Calculated properties

orthorhombic HfTe [Pnma] by r²SCAN → ΔE<sub>f</sub> -0.76 eV/atom
trigonal Nb<sub>2</sub>MoRu<sub>9</sub> [P-3m1] by HSE06 → ΔE<sub>f</sub> -0.13 eV/atom
tetragonal CdPb<sub>4</sub>SSe<sub>4</sub> [I-4m2] by r²SCAN → ΔE<sub>f</sub> -0.49 eV/atom
Al3NP2 [C222] by LDA (remark: doubtful: it includes the strain energy of another functional's geometry) → ΔE<sub>f</sub> -0.80 eV/atom
rhombohedral PtNi<sub>2</sub>Ge<sub>4</sub> [R-3m] by RPA@r2SCAN → ΔE<sub>f</sub> -0.24 eV/atom
rhombohedral KSnP [R3m] by r²SCAN → ΔE<sub>f</sub> -0.44 eV/atom
HgAs2 [Fmmm] by RPA@r2SCAN → ΔE<sub>f</sub> 0.30 eV/atom
tetragonal SrBe<sub>2</sub>P<sub>2</sub> [I4/mmm] by r²SCAN → ΔE<sub>f</sub> -0.83 eV/atom
BaMg2AgGe [I4mm] by PET-MAD-S 1.6 (machine-learned potential) → ΔE<sub>f</sub> -0.43 eV/atom
La3Tl3SeS2Te3 [Cm] by r²SCAN → ΔE<sub>f</sub> -1.54 eV/atom
tetragonal W<sub>5</sub>NbRh<sub>2</sub> [P-4m2] by HSE06 (remark: doubtful: it includes the strain energy of another functional's geometry) → ΔE<sub>f</sub> 0.04 eV/atom
monoclinic WRuN [P2/m] by HSE06 (remark: doubtful: it includes the strain energy of another functional's geometry) → ΔE<sub>f</sub> 0.07 eV/atom
triclinic PtSe<sub>2</sub>Br<sub>6</sub> [P-1] by HSE06+D3(BJ) → ΔE<sub>f</sub> -0.40 eV/atom
HfTi2InB [P4/mmm] by BEEF-vdW → ΔE<sub>f</sub> -0.34 eV/atom
tetragonal Nb<sub>3</sub>Ru<sub>2</sub>Cu [P4/mmm] by rev-vdW-DF2 (remark: doubtful: it includes the strain energy of another functional's geometry) → ΔE<sub>f</sub> -0.06 eV/atom
rhombohedral CaMgSbI [R-3m] by LDA (remark: doubtful: it includes the strain energy of another functional's geometry) → ΔE<sub>f</sub> -1.21 eV/atom
hexagonal Ti<sub>2</sub>VMoN<sub>4</sub> [P-6m2] by rev-vdW-DF2 (remark: doubtful: it includes the strain energy of another functional's geometry) → ΔE<sub>f</sub> -1.38 eV/atom
BaSrLuAsO6 [F-43m] by PBEsol → ΔE<sub>f</sub> -2.72 eV/atom
monoclinic VSn<sub>3</sub>S<sub>5</sub>Se<sub>3</sub> [Pm] by vdW-DF-cx (remark: doubtful: it includes the strain energy of another functional's geometry) → ΔE<sub>f</sub> -0.52 eV/atom
orthorhombic Mg<sub>2</sub>CdZnTe<sub>4</sub> [Pmm2] by PET-MAD-S 1.6 (machine-learned potential) → ΔE<sub>f</sub> -0.83 eV/atom
tetragonal PtSi [P4/nmm] by RPA@r2SCAN → ΔE<sub>f</sub> -0.56 eV/atom; vs experimental value: PtSi (Pnma): formation enthalpy = -120 kJ/mol (298.15 K)
rhombohedral Ta<sub>2</sub>VMo<sub>2</sub> [R-3m] by SCAN+rVV10 → ΔE<sub>f</sub> -0.11 eV/atom
InBPSb [R3m] by LDA → ΔE<sub>f</sub> 0.21 eV/atom
trigonal Mn<sub>7</sub>Al<sub>2</sub> [P-3m1] by PBEsol (remark: doubtful) → ΔE<sub>f</sub> -0.15 eV/atom